TiSnPt2S8 in C2/m, uniaxially strained by +1.6% along [001] / r²SCAN (remark: doubtful) / harmonic average of the effective mass of holes over crystal directions: 0.906 mₑ
PtTi in P4/mmm / EAM (force field) / volume per atom: 16.1 Å^3/atom [experiment: PtTi (Pm-3m): volume 16.26 Å³/atom (diffraction)]
V2CoNiSi2 in P-4m2, -0.5% isotropic strain within the (001) plane / MACE-MPA-0 (machine-learned potential) / strain energy per atom: 0.542 meV per atom / mean biaxial stress (tension positive): -1.263 GPa
MnCrP2 in P63/mmc / PET-OMat-S (machine-learned potential) / volume per atom: 12.4 Å^3/atom
Mg2PdO4 in Cmmm / DFT-LDA / calculated smallest direct gap: 1.637 eV
BeCuGaSe3 in Cc, -1% isotropic strain within the (001) plane / r²SCAN / volume per atom: 19.9 Å^3/atom
CoAuAl in F-43m / r²SCAN (remark: not the ground state) / near-Fermi-level density of states (DOS, window half-width ≈ 0.2 eV): 0.822 states/eV per atom / average Fermi velocity: 4.086 10⁵ m/s / degree of spin polarisation around EF: -55.66 % / maximum local spin moment: 2.002 μB
Nb6CrOsRu4 in Immm / PET-OMat-S (machine-learned potential) / K0: 224 GPa
Zr2TaNbGe2 in Immm / PET-OMAD-S (machine-learned potential) / volume per atom: 18.2 Å^3/atom
Pb5Si4C in Imm2, in the unit cell of Sn5Si4C / HSE / calculated energy gap: 0.00 eV
LaYO3 in P3m1 / HSE / calculated smallest direct gap: 6.010 eV
Cu in Fm-3m / r²SCAN / K0: 162 GPa [experiment: bulk modulus 137.1 GPa (300 K, ultrasonic pulse-echo)]